DFT-HSE06 gives RuSi2 (No. 140) (remark: without LO-TO splitting) a top optical phonon of 443 cm⁻¹. In the lab, Bi2O2Se (I4/mmm) at ambient pressure shows a volume of 18.49 Å³/atom (diffraction). DFT-r2SCAN gives Bi2O2Se (No. 139) (at 10 GPa) a volume of 17 Å³ per atom. DFT-PBEsol gives LiIrTe2 (No. 164) (+2.25% shear strain between [11-20] and [1-100]) an energy relative to the unstrained cell of 1.803 meV/atom and a shear stress of 1.210 GPa. BEEF-vdW predicts that TaNbCSe2 (C2/m) has a density of states within about 0.2 eV of the Fermi level of 0.183 states/eV per atom. As measured, unstrained ScSbNi2O6 (R3) has an ordered moment of 1.72 μB (for Ni, 4 K, neutron powder diffraction). vdW-DF2 gives ScSbNi2O6 (R3) (-1.5% biaxial strain in the (11-20) plane, other dimensions held) (remark: not the ground state) a largest spin moment on one atom of 1.579 μB. DFT-r2SCAN gives ordered GeZr0.5Ti0.5O4 (No. 35) a volume of 10 Å³ per atom. DFT-HSE06 gives In2Ti2O7 (No. 12) (-3% biaxial strain in the (001) plane) a calculated smallest direct gap of 4.904 eV, an energy relative to the unstrained cell of 17.98 meV/atom and a mean in-plane stress, positive in tension of -7.183 GPa. MS2 predicts that LiZrRhPb (No. 216) (on the lattice of LiZrRhSn) has a calculated band gap of 1.3 eV. rVV10 predicts that Hf2ZrSnSe4S4 (No. 12) has a density of states within about 0.4 eV of the Fermi level of 0.228 states/eV per atom, a shear modulus (Hill average) of 18.77 GPa, a Young's modulus (Hill average) of 47.90 GPa, a highest zone-centre vibration of the computed cell of 288.1 cm⁻¹, an energy of mixing from Hf2ZrSnSe8 and Hf2ZrSnS8 in the C2/m structure of 9.265 meV/atom and a Poisson's ratio (Hill average) of 0.276. SG4 gives ordered ZnSnAs1.5Sb0.5 (No. 5) (remark: without LO-TO splitting) a top optical phonon of 238 cm⁻¹. PET-OMAD-S (machine-learned potential) predicts that Ni2CuAl (No. 47) has a volume of 11 Å³ per atom. DFT-r2SCAN gives Mg3RhGa2 (Immm) a lowest optical phonon at the zone centre (negative if imaginary) of 81.00 cm⁻¹. PET-OMat-S (machine-learned potential) predicts that MgNi3Ag2 (No. 164) has a lowest optical phonon at the zone centre (negative if imaginary) of 90.45 cm⁻¹. DFT-HSE06 gives Ag2ZnCl4 (No. 82) a volume of 28 Å³ per atom. LAK gives Rb2CaCl2I2 (I4/mmm) (at 6 GPa) a volume of 32 Å³ per atom. DFT (LDA) gives Rh2In3 (No. 164) (at 8 GPa) a calculated band gap of 0.0 eV. DFT-r2SCAN gives YHfCu2 (No. 123) an energy of formation of -0.2 eV per atom. HSE06+BSE gives LiNa2CuO2 (No. 139) a binding energy of the lowest direct exciton of 1.335 eV and an energy of the lowest bright exciton of 3.016 eV. DFT-HSE06 predicts that CaZnGa2Al (No. 119) (-1.5% biaxial strain in the (001) plane) has a density of states within about 0.2 eV of the Fermi level of 0.165 states/eV per atom, an energy relative to the unstrained cell of 4.201 meV/atom and a mean in-plane stress, positive in tension of -2.400 GPa. DFT-HSE06 gives BaSr2CdTe4 (P2/m) a calculated smallest direct gap of 1.367 eV. SevenNet-0 (machine-learned potential) gives NbNi2Ga (No. 123) a bulk modulus of 162 GPa. DFT-r2SCAN predicts that ordered In0.8Ga0.2As0.4P0.6 (No. 160) has a density of 4.984 g/cm³, a mean distance to the nearest neighbour of 2.524 Å, a lattice constant a of 4.170 Å, a lattice constant c of 51.22 Å and a mean distance from the P site to its 4 nearest neighbours of 2.527 Å. MACE-MPA-0 (machine-learned potential) gives ordered In0.5Ga2.5BP4 (No. 160) a shear modulus (Hill average) of 35.59 GPa, a Young's modulus (Hill average) of 92.91 GPa, an elastic constant C11 of 123.0 GPa, an elastic constant C12 of 55.06 GPa, an elastic constant C13 of 48.81 GPa and an elastic constant C33 of 170.0 GPa. Experimentally, unstrained Zn2SiO4 (willemite, R-3) has a band gap of 5.4 eV. DFT-HSE06 gives Zn2SiO4 (No. 121) (+1% uniaxial strain along [001]) a calculated smallest direct gap of 5.162 eV. LDA (VWN) predicts that Mg2ScAg (P4/mmm) (remark: doubtful: it includes the strain energy of another functional's geometry) has an energy of mixing from MgSc and MgAg in the Pm-3m structure of 13.87 meV/atom. HISS gives MoIn4 (No. 229) (remark: without LO-TO splitting) a top optical phonon of 245 cm⁻¹. DFT-r2SCAN gives ordered RbMgP0.5Sb0.5 (No. 99) a volume of 30 Å³ per atom. rev-vdW-DF2 predicts that CaLiP (P63/mmc) has an energy of formation of -1.1 eV per atom. DFT-r2SCAN gives Mg6AuZn (I4/mmm) a volume of 20 Å³ per atom. When CuGaSe2 (I-42d) is measured, the volume is 21.76 Å³/atom (293 K, diffraction). SevenNet-l3i5 (machine-learned potential) gives CuAu-type CuGaSe2 a volume of 23 Å³ per atom. DFT-HSE06 predicts that ordered Sc0.4Ga0.2Al0.4N (No. 160) has a lowest optical phonon at the zone centre (negative if imaginary) of 116.5 cm⁻¹. BLYP predicts that BaCa2La (No. 123) (remark: doubtful: it relaxed to a cell whose proportions differ from the given one's by over 8%; without LO-TO splitting) has a top optical phonon of 138 cm⁻¹.